Benchmark for LiDyP4O12 (C2/c)

### Density
| source | value | notes |
|---|---|---|
| r2SCAN meta-GGA | 3.66 g/cm³ | calculated |
| measured | 3.642 g/cm³ | single crystal, 298 K, single-crystal X-ray diffraction |

### Volume
| source | value | notes |
|---|---|---|
| r2SCAN meta-GGA | 12.23 Å³/atom | calculated |
| measured | 12.28 Å³/atom | 295 K, diffraction |